DFT results

zinc-blende SnGe, at 3 gigapascals by PET-OMat-S (machine-learned potential) (remark: without LO-TO splitting) → highest-frequency Γ mode without LO–TO splitting 237 1/cm
Sr2TiRuO6 (space group P4/mmm, No. 123), at 4 gigapascals by HSE06 (remark: doubtful) → net magnetization 0.20 Bohr magnetons per atom
barium indate (space group Pmm2, No. 25) by HSE06@PBE → calculated Eg (direct) 2.942 eV; vs measured: Ba2In2O5 (Ima2): optical gap 2.94 eV (at an unstated temperature, by diffuse reflectance spectroscopy, on a polycrystal)
WMoS2Te2 (space group P3m1, No. 156) by r2SCAN (remark: doubtful: the k-points may have missed a band edge, or a crossing of bands) → calculated electronic band gap 0.29 eV
AlB5Sb6 (space group P-62m, No. 189) by rVV10 → E_form 0.84 eV per atom
NbN (space group Fm-3m) by SCAN → DOS near EF (about ±0.2 eV) 0.453 states/eV per atom
KFeCl3 (space group Pnma, No. 62) by MACE-MPA-0 (machine-learned potential) → volume 25.1 Å³ per atom; vs measured: volume 23.71 Å³/atom (diffraction)
VPtS2Se2 (space group P-3m1), +0.8% biaxial strain in the (0001) plane by vdW-DF-cx → net magnetization 0.20 Bohr magnetons per atom
In4GaPAs4 (space group I4mm), -1.5% uniaxial strain along [100] by PET-OMat-S (machine-learned potential) → volume 22.8 Å³ per atom
TaZrTi2N4 (space group C2/m, No. 12) by r2SCAN → ρ 8.440 g/cm³, average nearest-neighbor distance ⟨dNN⟩ 2.131 Å, unit cell dimension a 10.24 Å, cell parameter along the b axis 3.083 Å, lattice parameter c 5.367 Å, β angle of the conventional unit cell 100.1 degrees
In2GaP3 (space group I-4m2) by PET-OMat-S+D3(BJ) (machine-learned potential) → Voigt–Reuss–Hill shear modulus 35.33 GPa, modulus of elasticity (Hill average) 90.67 GPa, c11 124.2 GPa, c12 30.19 GPa, c13 54.38 GPa, c33 101.3 GPa
Ta5W5N12 (space group P321), +4.5% shear strain between [11-20] and [1-100] by MACE-MPA-0 (machine-learned potential) → strain-induced change in total energy 6.829 meV per atom, shear component of the stress tensor 4.475 GPa
ZrGeSi4N8 (space group R3m, No. 160) by LDA → harmonic average of the effective mass of holes over crystal directions 0.803 mₑ
Ge4SSe3 (space group Pm, No. 6) by LDA (remark: doubtful: it includes the strain energy of another functional's geometry) → E_form -0.24 eV per atom
Sr5Mn2InO10 (space group I4/mmm, No. 139) by PBE+U → E_form -2.62 eV per atom
NiV2O3F6 (space group Cc, No. 9) by r2SCAN → net magnetization 0.17 Bohr magnetons per atom
Al2NP (space group R3m, No. 160), under biaxial strain of -3% in the (0001) plane by WC → calculated electronic band gap 0.00 eV
SiGe (space group R-3m, No. 166), under biaxial strain of +0.75% in the (0001) plane by GFN1-xTB (tight binding) → strain-induced change in total energy 1.272 meV per atom, mean in-plane normal stress in the tension-positive convention 1.160 GPa
MnFeGe4 (space group I422, No. 97) by r2SCAN → net magnetization 0.58 Bohr magnetons per atom
Mn2SeTe (space group P-6m2, No. 187), ε_biax = +1% in the (11-20) plane, all other strains zero by PBE → net magnetization 0.00 Bohr magnetons per atom
ZrVWC2 (space group R3m, No. 160), under biaxial strain of +2.4% in the (0001) plane by PET-OMat-S (machine-learned potential) → volume 12.7 Å³ per atom
Ag2Y (space group Fd-3m, No. 227), in the Li2Y lattice by r2SCAN → compression modulus 40 GPa
cadmium oxide (space group P4/nmm, No. 129) by rev-vdW-DF2 → ρ 7.628 g/cm³, average nearest-neighbor distance ⟨dNN⟩ 2.274 Å, unit cell dimension a 4.204 Å, lattice parameter c 3.164 Å, mean Cd-site bond distance (CN = 4) 2.274 Å; vs measured: CdO (Fm-3m): density 8.15 g/cm³ (293 K, crystalline)
Y3BiO4Se2 (space group Amm2, No. 38) by revPBE → calculated Eg (direct) 2.165 eV